Al4SiGe3P4 (space group Cm), +2% biaxial strain in the (001) plane; r2SCAN; V/N: 21.8 Å³ per atom
CuLa$_2$LiO$_2$S$_2$ (space group P-4m2, no. 115); PBEsol+D3(BJ); V/N: 16.0 Å³ per atom
Mn2Fe4Al3Sn3 (space group Imm2); r2SCAN; V/N: 16.9 Å³ per atom
Cu$_2$NbSi$_4$Zr (space group P4mm, no. 99); HSE06; V/N: 14.6 Å³ per atom
ordered Rb$_{0.5}$Cs$_{0.5}$Br (space group R-3m, no. 166); HSE06; V/N: 45.9 Å³ per atom
AlRhSrZr (space group F-43m, no. 216); vdW-DF-cx; V/N: 19.3 Å³ per atom
Cd$_4$HgSeTe$_4$ (space group Imm2, no. 44); optPBE-vdW; V/N: 35.5 Å³ per atom
In$_3$OsSc$_2$ (space group P4/mmm, no. 123); r2SCAN; V/N: 22.1 Å³ per atom
Sr2PdPtSn6 (space group Amm2); rMS-RPBEl; V/N: 26.4 Å³ per atom
BeSe$_2$Zn (space group R3m, no. 160), ε_[0001] = +2%, uniaxial; PBEsol; V/N: 19.8 Å³ per atom
GeRh$_4$SiTi$_2$ (space group Cmmm, no. 65), +1.5% (001) biaxial strain; OFR2; V/N: 14.0 Å³ per atom
BN$_2$Na$_2$Rb (space group I4/mmm, no. 139); PBEsol+D3(BJ); V/N: 15.0 Å³ per atom
Cu3Au-type Ni$_3$Sn; HSE06; V/N: 12.5 Å³ per atom [measured: volume 13.03 Å³/atom (diffraction)]
Al$_2$BiInP$_2$ (space group Cm, no. 8); MS-B86bl; V/N: 25.9 Å³ per atom
Cd3Pd3Zn2 (space group Immm); PET-MAD-S 1.6 (machine-learned potential); V/N: 16.3 Å³ per atom
As$_2$BeSr$_2$ (space group Cmc2$_1$, no. 36); HSE12s; V/N: 26.6 Å³ per atom
SrMg2AsBi (space group P3m1); PET-MAD-S 1.6 (machine-learned potential); V/N: 28.5 Å³ per atom
AlZn$_3$ (space group P6$_3$/mmc, no. 194); PBEsol; V/N: 14.8 Å³ per atom
AlRu (space group P4mm, no. 99); PET-OMat-S (machine-learned potential); V/N: 13.8 Å³ per atom [measured: AlRu (Pm-3m): volume 13.39 Å³/atom (diffraction)]
Be$_3$MgSeTe$_3$ (space group R3m, no. 160); GFN1-xTB (tight binding); V/N: 21.8 Å³ per atom
Cd$_2$MgO$_3$ (space group P-3m1, no. 164); r2SCAN; V/N: 11.9 Å³ per atom
CaCd$_2$Te$_5$Zn$_2$ (space group R3m, no. 160); PET-OMAD-S (machine-learned potential); V/N: 33.1 Å³ per atom
IrNiW$_2$ (space group P4/mmm, no. 123); WC; V/N: 14.0 Å³ per atom
Mg2PN3 (space group Cmc21), +2% biaxial strain in the (100) plane; r2SCAN; V/N: 11.0 Å³ per atom [measured: unstrained Mg2PN3 (Cmc21): volume 10.87 Å³/atom (diffraction)]